Computed values

Task: estimate the DFT (LDA) result for BaMnSb2 (space group I4/mmm) (at 1.5 GPa).
Answer: maximum spin magnetic moment on a single atom 3.893 μ_B
When BaMnSb2 (I4/mmm) is measured, the ordered moment is 3.95 μB (for Mn, at 4 K, by neutron diffraction, on a single crystal).

Q: What does DFT-PBE give for Fe3 Ni9 Ta4 (space group No. 187)?
A: The maximum spin magnetic moment on a single atom is 0.590 μ_B.